Simulation summary

Task: estimate the GGA-PBE result for ordered Sc0.5Ga0.5N [R-3m] (lattice fixed to that of ScInN2).
Answer: average nearest-neighbor distance 2.299 Å and avg. NN distance at the Ga site (6 neighbors) 2.291 Å

Task: estimate the RPBE result for a 2D slab of ordered TiS1.5Se0.5.
Answer: ionization potential 6.28 eV

Task: estimate the DFT-LDA result for Al2B4N3As3 [P3m1] (remark: doubtful: it includes the strain energy of another functional's geometry).
Answer: formation energy from the elements -0.06 eV/atom

Q: What does MACE-MPA-0 (machine-learned potential) give for CdSeTe3Zn3 [P3m1]?
A: The frequency of the lowest Γ-point optical mode (negative values denote imaginary frequencies) is 29.16 1/cm.

Q: What does GGA-PBE give for Mn2CuSi4 [Cmcm]?
A: The magnetic moment per atom is 0.23 μB/atom.

Task: estimate the MS2 result for Sn2SiGe3 [Cm] (+1.5% uniaxial strain along [010]).
Answer: density of electronic states g(E) within roughly 0.4 eV on either side of the Fermi level 0.084 states/eV per atom

Q: What does PET-OMat-S (machine-learned potential) give for CsCl-type SiRu [Pm-3m]?
A: The formation energy from the elements is -0.62 eV/atom.
When SiRu (phase not stated) is measured, the formation enthalpy is -15.9 kcal/mol (298 K).

Task: estimate the GGA-PBE result for clinoenstatite (MgO3Si) [P21/c].
Answer: shortest interatomic distance involving Mg 2.005 Å

Task: estimate the PET-MAD-S 1.6+D3(BJ) (machine-learned potential) result for Ta2O5 [Cmmm].
Answer: volume 13.7 Å^3/atom
Measurements on Ta2O5 (Pmmm) find a volume of 12.73 Å³/atom (diffraction).

Task: estimate the GGA-PBE result for AsCrNi [P-62m] (under biaxial strain of -3.6% in the (0001) plane).
Answer: magnetic moment per atom 0.93 μB/atom
Experiment gives unstrained AsCrNi (P-62m) a saturation moment per atom of 0.3713 μB (powder, 4.2 K, SQUID magnetometry).

Task: estimate the r2SCAN meta-GGA result for Nb3Ru3SnGeSi2 [Pm].
Answer: density ρ 8.048 g/cm3, average nearest-neighbor distance 2.473 Å, cell parameter a 6.105 Å, lattice parameter b 3.746 Å, c 7.494 Å and interaxial angle β in the conventional cell 93.16 degrees

Q: What does GGA-PBE give for Sn2N2S [P63/mmc] (remark: doubtful: it includes the strain energy of another functional's geometry)?
A: The formation energy from the elements is 0.28 eV/atom.